First-principles data

PtIrSi [F-43m] by MS-PBEl → formation energy -0.65 eV/atom
MgLaZn [P-62m] by DFT (PBEsol) → formation energy -0.24 eV/atom
LiAgRuH6 [P-6m2] by DFT (r2SCAN) → formation energy 0.18 eV/atom
SrMgAu<sub>2</sub>Ge<sub>2</sub> [P-3m1] by MS0 (remark: doubtful: it includes the strain energy of another functional's geometry) → formation energy -0.63 eV/atom
Ba<sub>3</sub>In<sub>2</sub>O<sub>6</sub> [I4/mmm] by SCAN+rVV10 (remark: doubtful: it includes the strain energy of another functional's geometry) → formation energy -2.51 eV/atom
Pt3Cu [Cmmm] by hybrid DFT (HSE06) (remark: doubtful: it includes the strain energy of another functional's geometry) → formation energy -0.18 eV/atom
Sn<sub>4</sub>PbGeS<sub>2</sub>Te<sub>4</sub> [Cm] by DFT (r2SCAN) → formation energy -0.30 eV/atom
ZrInSeS [R3m] by DFT (PBEsol) → formation energy -1.09 eV/atom
PdAu<sub>3</sub> [I4/mmm] by DFT (r2SCAN) → formation energy -0.10 eV/atom [expt.: PdAu3 (alloy, Fm-3m): formation enthalpy = -32 kJ/mol, or -0.082 eV/atom (298 K, direct reaction calorimetry)]
ordered In<sub>0.25</sub>Ga<sub>0.75</sub>As [Pmm2] by r2SCAN+SOC (remark: doubtful: it includes the strain energy of another functional's geometry) → formation energy -0.43 eV/atom
SrNiCu<sub>2</sub> [R3m] by DFT (PBEsol) → formation energy -0.03 eV/atom
K<sub>3</sub>TaS<sub>2</sub>Se<sub>2</sub> [Fmm2] by DFT (PBEsol) → formation energy -1.17 eV/atom
ScIn<sub>2</sub>Al [P4/mmm] by hybrid DFT (HSE06) → formation energy -0.36 eV/atom
Ti<sub>5</sub>Ta [P-1] by DFT (PBEsol) → formation energy 0.06 eV/atom
MgZn<sub>2</sub>Hg<sub>3</sub>Se<sub>4</sub>Te<sub>2</sub> [Cm] by r2SCAN+D3(BJ) → formation energy -0.56 eV/atom
AgAlB<sub>4</sub> [P6/mmm] by hybrid DFT (HSE06) (remark: doubtful: it includes the strain energy of another functional's geometry) → formation energy 0.16 eV/atom
ordered W<sub>0.5</sub>Mo<sub>0.5</sub>Pt [P4/mmm] by hybrid DFT (HSE06) (remark: doubtful: it includes the strain energy of another functional's geometry) → formation energy -0.24 eV/atom
SrCaPb2O6 [Pmc21] by r2SCAN+rVV10 → formation energy -2.00 eV/atom
La2Ge2Te [R-3m] by DFT (LDA) → formation energy -1.12 eV/atom
Sc<sub>2</sub>AuZnSi<sub>2</sub> [P-6m2] by hybrid DFT (HSE06) (remark: doubtful: it relaxed to a cell whose proportions differ from the given one's by over 8%) → formation energy -0.62 eV/atom
Y<sub>2</sub>ScInN<sub>4</sub> [Pmmm] by SCAN+rVV10 (remark: doubtful: it includes the strain energy of another functional's geometry) → formation energy -1.55 eV/atom
BaSrPd<sub>2</sub>Zn<sub>2</sub> [P-3m1] by WC → formation energy -0.51 eV/atom
Ca<sub>2</sub>AgSn [Fm-3m] by DFT (PBEsol) → formation energy -0.54 eV/atom
Cu<sub>2</sub>ZnGeTeSe<sub>3</sub> [P1] by DFT (PBEsol) → formation energy -0.28 eV/atom